Calculated properties

crystal; symmetry; case; measured; method; remark; result
rock-salt TiN; -; -; volume 9.51 Å³/atom (diffraction); DFT-r2SCAN; -; average volume per atom 9.5 A^3/atom
CuLaSi; #194; uniaxially strained by -1.5% along [11-20]; -; DFT-PBEsol; -; lowest zone-center optical phonon frequency (negative if imaginary) 80.37 cm⁻¹
AlAg2Sr2; #71; -; -; HSE12s; -; average volume per atom 28.1 A^3/atom
PdTa; #129; -; -; DFT-PBEsol; -; lowest zone-center optical phonon frequency (negative if imaginary) 133.5 cm⁻¹
HfZrCo2As2; P-4m2; on the lattice of HfZrIr2As2; -; DFT-HSE06; -; computed band gap 1.48 eV
HgBaAsH; #129; -; -; optB88-vdW; -; lowest zone-center optical phonon frequency (negative if imaginary) 34.02 cm⁻¹
NaHS; #11; -; -; CAM-B3LYP; -; computed band gap 7.26 eV
WRuCoNi; Pmmm; -; -; DFT-r2SCAN; -; longest Ni–X distance (X = first-shell neighbor) 2.621 angstrom
Mg3Cd2ZnO6; Amm2; -; -; rVV10; -; average volume per atom 13.0 A^3/atom
NiLaO3; #74; strained +2.25% in shear between [010] and [001]; -; PET-MAD-S 1.6 (machine-learned potential); without LO-TO splitting; maximum zone-center phonon frequency (no LO-TO splitting) 597 cm⁻¹
Mo3Ti5; #229; -; -; DFT-PBEsol; -; lowest zone-center optical phonon frequency (negative if imaginary) -35.70 cm⁻¹
Sn3Se4Te2; #164; -; -; r2SCAN+rVV10; -; average volume per atom 28.3 A^3/atom